DFT results

HSE06+D3 run on nitrogen(IV) oxide (NO2) [P-1, triclinic], under 4 GPa pressure finished: minimum optical phonon frequency ω_min at the Γ point (imaginary modes negative) = 104.9 cm-1
HSE run on Ag3AuCu2Sn2 [Amm2, orthorhombic] finished: formation energy = 0.0 eV per atom
SCAN run on lithium zinc nitride (LiZnN) [F-43m, cubic], +1% strain applied along the [111] axis finished: calculated energy band gap = 1.0 eV [experiment: unstrained LiZnN (F-43m): band gap = 1.91 eV (at an unstated temperature)]
r2SCAN+D3(BJ)-ATM run on ZrGe2O6 [P-31m, trigonal], [11-20]–[0001] shear strain: +6.75% finished: minimum optical phonon frequency ω_min at the Γ point (imaginary modes negative) = 152.7 cm-1, average ε∞ = 4.274, orientationally averaged refractive index in the long-wavelength limit = 2.067
r²SCAN run on YBiO4 [P2/c] (remark: doubtful) finished: hole eff. mass (directional harmonic avg.) = 2.468 m₀
HSEsol+SOC run on ZrAuZnSn [Pmmm, orthorhombic] finished: electronic DOS in a window of about ±0.2 eV centered on the Fermi energy = 0.264 states/eV per atom, average band velocity magnitude at EF = 7.819 10⁵ m/s
HSEsol run on Si4Ge3Sn [Cm], -2% biaxial strain in the (001) plane finished: volume per atom = 22 A^3/atom
GGA-PBEsol run on Ba4SnP [P4/mmm, tetragonal] finished: formation energy = -0.7 eV per atom
PET-OMAD-S (machine-learned potential) run on BaTiS3 [C2/m] finished: GH = 11.44 GPa, modulus of elasticity (Hill average) = 31.61 GPa, ν (Hill average) = 0.382, longitudinal sound velocity vl (polycrystalline) = 3.753 km/s, transverse sound velocity vt of the polycrystalline aggregate = 1.640 km/s, elastic Debye temperature θD = 196.9 K
GGA-PBEsol run on Ba2SrF6 [Immm, orthorhombic] finished: formation energy = -3.9 eV per atom
r²SCAN run on GeSi4 [Imm2, orthorhombic] finished: unit cell dimension a = 3.879 Å, b = 19.39 Å, unit-cell parameter c = 5.482 Å, mass density = 2.981 g cm⁻³, average nearest-neighbor distance = 2.364 Å
rVV10 run on diarsenic triselenide (As2Se3) [P-3m1, trigonal], ε_biax = +2.4% in the (0001) plane finished: minimum optical phonon frequency ω_min at the Γ point (imaginary modes negative) = -47.07 cm-1
r2SCAN+D3(BJ)-ATM run on Rh2AlB2 [I4/mmm, tetragonal] finished: ρ0λ along c = 31.42 10⁻¹⁶ Ω m²
PET-OMat-S (machine-learned potential) run on hexagonal zinc metatitanate, ε_biax = +2.4% in the (0001) plane finished: strain energy Es = 13.99 meV per atom, direction-averaged in-plane stress σip (positive for tension) = 8.614 GPa
r²SCAN run on Co4AlIn2Ge [Pmmm, orthorhombic], ε_biax = +3% in the (001) plane finished: longest Co bond length in the first coordination shell = 3.100 Å, lattice strain Δd/d0 of the (001) planes = -2.207 %
r2SCAN+rVV10 run on sodium tin tribromide (NaSnBr3) [Cmc2_1, orthorhombic], ε_biax = +1.5% in the (010) plane finished: minimum optical phonon frequency ω_min at the Γ point (imaginary modes negative) = 28.24 cm-1